First-principles data

Compound	Space group	System	Functional	Remark	net spin moment [Bohr magnetons per atom]	expt.
BaSrTiRuO6	P4mm	(110) biaxial strain, ε = -1.5%	vdW-DF2	doubtful	0.0	-
CdSn3Cu2O6	P4mm	-1.5% biaxial strain in the (001) plane	PBE+D3	-	0.0	-
Mn2Co4SnSb	R-3m	-	rVV10	-	1.4	Co2MnSn0.5Sb0.5 (alloy, Fm-3m): saturation moment per atom 1.315 μB (5 K, SQUID)
PtPdCo4	R-3m	-	RPBE	-	1.4	-
ZnMnSeS	P3m1	-	PBE+U	-	1.2	-
VNbO4	Cmmm	-	PBEsol+U	-	0.3	-
Bi4NiGa7O18	P2	-	PBE+U	-	0.0	-
FeCo3	P4/mmm	(001) biaxial strain, ε = +2%	r2SCAN	-	2.0	-
Ba5Ni2V3O14	P-3m1	-	PBE+U	-	0.2	-
LiMn8O16	P1	-	r2SCAN	-	1.0	-
Cr2PBr2I	Pmm2	under +4.5% shear between [100] and [001]	LDA	-	1.0	-
CdMnO2	R-3m	-	r2SCAN	-	1.2	-